First-principles data

Compound & Space group & Case & Functional & Remark & Volume per atom [Å^3/atom] & experimental value \\
\hline
ErNbO2 & R-3m & - & MACE-MPA-0 (machine-learned potential) & - & 12.3 & - \\
PtPdSe2S2 & P21 & - & rev-vdW-DF2 & - & 21.0 & - \\
Ge2S3Sc2Se2 & P3m1 & - & LDA & - & 20.4 & - \\
BiFeO3 & Pm-3m & - & revPBE & - & 12.0 & BiFeO3 (R3c): volume 12.47 Å³/atom (295 K, diffraction) \\
CuGaSSe & Cc & - & PBEsol & - & 20.1 & - \\
Co9InZn2 & I4mm & - & PBE & - & 12.1 & - \\
Ge2Ni2Sr & I4/mmm & - & optB88-vdW & - & 18.2 & - \\
NbO4V & P-421m & (110) in-plane biaxial strain of -2.4% & PBEsol & - & 10.3 & - \\
CoSiV & Pnma & - & CHGNet 0.3.0 (machine-learned potential) & - & 12.0 & volume 12.23 Å³/atom (293 K, diffraction) \\
CaMnSSe & Cm & - & PET-OMat-S (machine-learned potential) & - & 21.7 & - \\
CuGaS2 (copper gallium sulfide) & P4/mmm & - & LDA & - & 15.0 & CuGaS2 (I-42d): volume 18.75 Å³/atom (diffraction) \\
BaTiO3 (barium titanate) & Amm2 & - & rigid-ion Morse (force field) & doubtful & 12.8 & volume 12.85 Å³/atom (diffraction) \\
Li2AgSn & Fm-3m & - & r2SCAN & - & 17.1 & volume 17.68 Å³/atom (diffraction) \\
NbRu2Ta & P4/mmm & (001) in-plane biaxial strain of -1.6% & optB88-vdW & - & 15.9 & - \\
zinc-blende copper(I) bromide & - & - & RPBE+D3 & - & 22.5 & volume 23.09 Å³/atom (diffraction) \\
GaS (gallium(II) sulfide) & P-6m2 & (0001) in-plane biaxial strain of +1.5% & CHGNet 0.3.0+D3(BJ) (machine-learned potential) & - & 21.1 & unstrained GaS (P63/mmc): volume 21.57 Å³/atom (diffraction) \\
MoN2W & Pmm2 & - & LDA & - & 9.8 & - \\
La3NbO7 & Cmcm & - & MACE-MPA-0+D3(BJ) (machine-learned potential) & - & 14.9 & volume 15.01 Å³/atom (diffraction) \\
cubic perovskite strontium lithium hydride & - & - & PBEsol & - & 10.7 & - \\
Ga2Al2BP5 & R3m & -4.5% uniaxial strain along [11-20] & GFN1-xTB (tight binding) & - & 19.7 & - \\
PbF2 (lead fluoride) & P42/mnm & pressure: 2.5 GPa & PBEsol & - & 19.4 & PbF2 (Fm-3m) at ambient pressure: volume 17.46 Å³/atom (diffraction) \\
GeSi & P21/m & (001) in-plane biaxial strain of +2.4% & CHGNet 0.3.0 (machine-learned potential) & - & 22.4 & - \\
VNb2GeSi5 & I4mm & - & PW91 & - & 14.6 & - \\
Al2Ta & P6222 & pressure: 4 GPa & AM05 & - & 16.0 & - \\